Calculated properties

Calculations on FeNiO2 [P4/mmm] with DFT (PBE) (remark: doubtful) yield an electronic density of states near the Fermi level (within about 0.4 eV) of 0.904 states/eV per atom and a degree of spin polarisation around EF of -74.02 %.

With HSE06@PBE, we obtain for anatase-type O2Zr [I4_1/amd, #141] (uniaxial strain ∥ [001]: +3%) a theoretical minimum vertical band gap of 6.253 eV. As measured, unstrained O2Zr (monoclinic, P21/c) has a smallest direct gap of 5.3 eV (electron energy loss spectroscopy).

With DFT (PBE), we obtain for O3PbZr [Amm2, #38] (ε_biax = -1% in the (001) plane) an a-axis lattice constant of 4.124 Å, a cell parameter along the b axis of 5.867 Å, a unit cell dimension c of 6.137 Å, a crystal density of 7.748 g/cm^3, an average nearest-neighbor distance ⟨dNN⟩ of 2.107 Å and a minimum first-shell distance around Zr of 2.022 Å. Experimentally, O3PbZr (Amm2) has a = 4.134, b = 5.89, c = 5.897 Å (diffraction, on the paper's own axes). Experimentally, unstrained O3PbZr (Pbam) has a density of 8.3 g/cm³.

With GFN1-xTB (tight binding), we obtain for HfTi4N5 [Immm] an average volume per atom of 9 Å^3/atom.

With DFT (PBEsol), we obtain for Pb2SnTiO6 [Pmm2] (remark: without LO-TO splitting) a highest-frequency Γ mode without LO–TO splitting of 715 1/cm.

Calculations on Ba2Cl6LiRb [P4/mmm, #123] (at p = 3 GPa) with RPBE yield a CBM effective mass of 0.59 mₑ.

With PET-OMat-S+D3(BJ) (machine-learned potential), we obtain for Ga2InO6Sc [R3, #146] (R3 site ordering, fraction of unlike pairs = 75%) an average volume per atom of 11 Å^3/atom.

Calculations on Co6Pd [C2/m, #12] (ε_biax = -2% in the (100) plane) with PET-OMat-S (machine-learned potential) yield a ΔE vs. the undeformed cell of 7.335 meV per atom and an average in-plane stress (tensile positive) of -5.332 GPa.